DFT results

In5P3As2 [I-4m2]
functional: PET-OMat-S (machine-learned potential)
remark: without LO-TO splitting
ω_max(Γ): 305 cm-1

GeBi2Sb2Te7 [P-3m1], neutral tellurium-on-antimony antisite, 36-atom supercell, referenced to the pure elements
functional: rev-vdW-DF2
remark: doubtful
energy of formation: 0.96 eV

CdO(110) [F-43m], 10.9 Å slab
functional: HSE
calculated direct band gap: 1.502 eV
measured: bulk CdO (rock salt, Fm-3m): smallest direct gap = 2.3 eV

Al6NbTi [C2/m], neutral missing aluminum atom (next to 8 Al, 3 Nb and 1 Ti), 24-atom supercell, referenced to the pure elements
functional: r²SCAN
energy of formation: 2.99 eV

Mo2WS6 [Cm], two-dimensional (2D) nanosheet, 2-layer stack
functional: PBE+D3(BJ)
remark: doubtful
E_vac − E_CBM: 4.11 eV

GaCoHf [P-62m]
functional: MS2
density of states within about 0.4 eV of the Fermi energy: 0.639 states/eV per atom

K3Sb(0001) [P63/mmc], 10.7 Å slab
functional: HSE06@PBE
calculated bandgap: 1.03 eV
measured: K3Sb (hexagonal, Na3As type, P63/mmc): band gap = 1.1 eV (n-type)

beta-GaLiO2
functional: GGA-PBEsol
cell volume per atom: 10.8 Å³/atom
measured: volume = 10.75 Å³/atom (diffraction)

ordered Ba0.5Sr0.5TiO3 [R3m], neutral missing titanium atom (site 1 of 2), 30-atom supercell, referenced to the pure elements
functional: GGA-PBE
remark: doubtful: it includes the strain energy of another functional's geometry
energy of formation: 14.68 eV

Zr6Co4GeSi5 [Cm]
functional: MACE-MPA-0 (machine-learned potential)
Voigt–Reuss–Hill shear modulus: 86.09 GPa
E_VRH: 218.4 GPa
Poisson's ratio from the Hill-averaged bulk and shear moduli: 0.269

beta-Sn3N4(0001), 3.4 Å slab
functional: r²SCAN
remark: doubtful: it includes the strain energy of another functional's geometry
E_surf: 0.99 J m⁻²

Na4Li2MnCl8 [I4/mmm]
functional: GGA-PBE
net magnetic moment of the simulation cell (spin only): 10 μ_B
max. atomic spin moment ms: 4.374 μ_B

dhcp Al [P63/mmc], B substituting for Al (site 2 of 2), 1 in 36
functional: GGA-PBE
cell length a: 2.850 Å
c-axis lattice parameter: 9.442 Å
average nearest-neighbor distance at the 12-coordinate dopant site: 2.891 Å
relative change in volume per atom: -0.348 %

Ge5C3 [P-43m]
functional: revPBE
remark: doubtful
empirical Vickers hardness estimate: 13.26 GPa
longitudinal wave velocity of the polycrystalline aggregate: 6.498 km s⁻¹
S-wave velocity of the polycrystalline material: 3.991 km s⁻¹
Debye temperature (elastic): 531.4 K

NiFeB [Ima2]
functional: GGA-PBEsol
cell volume per atom: 8.6 Å³/atom

phenacite-type Ge3N4(0001), 4.7 Å slab
functional: WC
E_vac − E_CBM: 5.77 eV

TaNb3C4 [Pmm2], Mo substituting for Ta, 1 in 4
functional: GGA-PBE
density of states within about 0.4 eV of the Fermi energy: 0.234 states/eV per atom

RuMnP2(100) [Pmn21], 8.9 Å slab
functional: MACE-MPA-0 (machine-learned potential)
E_surf: 1.51 J m⁻²

Ga2InAu2 [P63/mmc]
functional: r²SCAN
cell length a: 4.216 Å
c-axis lattice parameter: 13.09 Å
measured: a = 4.21, c = 12.986 Å (single crystal, 293 K, single-crystal X-ray diffraction)

TiSiC2 [P3m1], neutral missing titanium atom (site 2 of 4), 48-atom supercell, referenced to the pure elements
functional: SevenNet-0 (machine-learned potential)
energy of formation: 7.23 eV

Ge(001), 5.7 Å film with H-terminated surfaces
functional: optB88-vdW
IP: 5.27 eV

antifluorite Li2Te(111) [Fm-3m], 3.7 Å slab
functional: PET-MAD-S 1.6+D3(BJ) (machine-learned potential)
E_surf: 0.38 J m⁻²

ordered Ga0.5Al0.5P [P3m1], neutral missing gallium atom, 36-atom supercell, referenced to the pure elements
functional: LDA
remark: doubtful: it includes the strain energy of another functional's geometry
energy of formation: 4.69 eV

ordered Ga0.25In0.75N [Cm]
functional: GGA-PBE
cell length a: 12.83 Å
b: 3.487 Å
c-axis lattice parameter: 6.055 Å
crystal density: 6.526 g/cc
nearest-neighbor distance averaged over all atoms: 2.075 Å
mean In–neighbor distance (4 nearest neighbors): 2.172 Å

TiGeSi(001) [C2/c], 10.8 Å slab
functional: GGA-PBEsol
E_surf: 1.92 J m⁻²

Sb2Se3 [Pnma], sheet, 1 layer
functional: PBE+D3
ΔHf: -0.16 eV atom⁻¹

LiAgS(100) [Cmcm], 4.5 Å slab
functional: GGA-PBE
E_surf: 0.36 J m⁻²

CoFe3B4 [Pm]
functional: GGA-PBE
cell length a: 3.971 Å
b: 2.970 Å
c-axis lattice parameter: 5.368 Å
interaxial angle β in the conventional cell: 90.39 deg

Ga3As2Sb [Cm], neutral antimony-on-arsenic antisite (site 1 of 4), 36-atom supercell, referenced to the pure elements
functional: GGA-PBEsol
energy of formation: 0.44 eV

IrNiSi2(100) [Pmn21], 5.2 Å slab
functional: vdW-DF-cx
density of states within about 0.2 eV of the Fermi energy: 0.441 states/eV per atom

rutile RuO2, neutral missing oxygen atom, 24-atom simulation cell
functional: r²SCAN+rVV10
density of states within about 0.4 eV of the Fermi energy: 0.620 states/eV per atom

zinc-blende GaP [F-43m], (110) surface, 11.7 Å film
functional: GGA-PBE
E_vac − E_CBM: 4.12 eV
measured: electron affinity = 3.45 eV (single crystal, (110) face, cleaved surface, approximate preliminary value, photoemission)